First-principles data

We ran DFT (r2SCAN) on samarium scandate in Pnma and found that its aggregate shear modulus is 89.4 GPa, its isotropic Young's modulus is 230 GPa, its Poisson's ratio of a randomly oriented polycrystal is 0.284, its elastic stiffness coefficient c11 is 314 GPa, its elastic stiffness coefficient c12 is 122 GPa and its elastic stiffness coefficient c13 is 132 GPa.

We ran optB86b-vdW on V5Ge3 in I4/mcm and found that its volume is 13.6 Å^3/atom. Measurements on V5Ge3 (P63/mcm) find a volume of 14.23 Å³/atom (diffraction).

When NaLiHSiB3O8 in P21/c is calculated with r2SCAN0, the bulk elastic modulus is 59 GPa.

When MnWO4 in P2/c is calculated with B3LYP, the total (electronic + ionic) dielectric constant is 16.4. Experimentally, it has a static permittivity of 19.3 (298 K, eps11 component, 5-500 kHz).

We ran revPBE on α-beryllium hydride and found that its volume is 8.4 Å^3/atom. As measured, it has a volume of 8.09 Å³/atom (diffraction).

We ran r2SCAN+rVV10 on CsCl-type cesium bromide (remark: without LO-TO splitting) and found that its highest Γ-point phonon frequency is 78 cm^-1. Measurements on it find a highest zone-centre phonon of 76.39 cm⁻¹ (measured phonon dispersion).

When cubic Laves phase Al2Gd is calculated with vdW-DF-cx, the elastic stiffness coefficient c33 is 170 GPa, the elastic stiffness coefficient c44 is 60.7 GPa and the elastic stiffness coefficient c66 is 60.7 GPa. As measured, Al2Gd (Fd-3m) has a C44 of 64.61 GPa (4 K, measured elastic constants).

We ran HISS on LuCd4O10B3 in Cm (using the r²SCAN-relaxed structure) and found that its calculated Eg (direct) is 4.84 eV.

We ran SCAN on CsCl-type CdTm and found that its bulk elastic modulus is 69 GPa.

When D022 TiAl3 in I4/mmm is calculated with optB88-vdW, the volume is 15.9 Å^3/atom.

When spinel ZnGa2O4 in Fd-3m is calculated with r2SCANh, the aggregate shear modulus is 90.4 GPa, the isotropic Young's modulus is 236 GPa, the Poisson's ratio of a randomly oriented polycrystal is 0.307, the elastic stiffness coefficient c11 is 281 GPa, the elastic stiffness coefficient c12 is 166 GPa and the elastic stiffness coefficient c13 is 166 GPa. When it is measured, the Young's modulus is 227 GPa (polycrystal).

We ran DFT (PBE) on ZnHo2BaO5 in Pnma (remark: of the electrons alone, at long wavelengths) and found that its refr. index is 2.13 and its double refraction is 0.0235.

When PrRu4P12 in Im-3 is calculated with vdW-DF3-opt2, the cell length a is 8.081 Å. When it is measured, a = 8.049 Å (skutterudite).

We ran PBE0 on portlandite calcium hydroxide and found that its cell length a is 3.597 Å and its unit-cell parameter c is 4.977 Å. Measurements on it find a = 3.593 Å (portlandite, cadmium iodide type).

When CoTiO3 in R-3 is calculated with DFT (r2SCAN), the cell length a is 5.058 Å and the unit-cell parameter c is 13.843 Å. As measured, CoTiO3 (R-3) has a = 5.066, c = 13.918 Å (ilmenite type, 298 K, X-ray diffraction).

We ran vdW-DF-cx on cadmium chloride in R-3m and found that its cell length a is 3.822 Å and its unit-cell parameter c is 17.851 Å. As measured, it has a = 3.86, c = 17.5 Å (C19).

When ζ-Fe2N-type divanadium carbide is calculated with DFT (PBE), the longitudinal sound velocity is 8.38 km s⁻¹, the speed of sound (shear) is 4.57 km s⁻¹ and the T_Debye is 683 K. Experimentally, VC0.5 (alloy, orthorhombic, Pbcn) has a Debye temperature of 490 K (calorimetric).

We ran PBE0 on TlInP2Se6 in P-1 (remark: it relaxed far from the starting structure) and found that its cell length a is 6.531 Å, its b-axis length is 8.220 Å, its unit-cell parameter c is 12.261 Å, its unit-cell parameter α is 103.41 deg, its beta is 94.30 deg and its unit-cell parameter γ is 107.64 deg.

We ran HSEsol on fcc iridium in Fm-3m and found that its T_Debye is 476 K. In the lab, it shows a Debye temperature of 420 K (low-temperature value).

We ran B3LYP on CsErZnTe3 in Cmcm (remark: 4f levels left out) and found that its calculated Eg (direct) is 2.59 eV. Measurements on CsErZnTe3 (Cmcm) find a band gap of 2.12 eV (approximate value).

We ran DFT (r2SCAN) on β-pyrochlore Os2CsO6 and found that its μ_spin(Os) is 0.69 μ_B.

We ran SCAN on alpha-lithium iridate (remark: in its own antiferromagnetic order) and found that its net magnetic moment μ is 0.00 μ_B/atom.

We ran AM05 on orthorhombic Fe7C3 in Pnma and found that its volume is 8.6 Å^3/atom. As measured, it has a volume of 9.31 Å³/atom (diffraction).

We ran HISS on demicheleite-(Br) (BiSBr) in Pnma (on the r2SCAN+rVV10 structure) and found that its calculated band gap Eg is 2.97 eV. Experiment gives it an optical gap of 1.96 eV (optical absorption).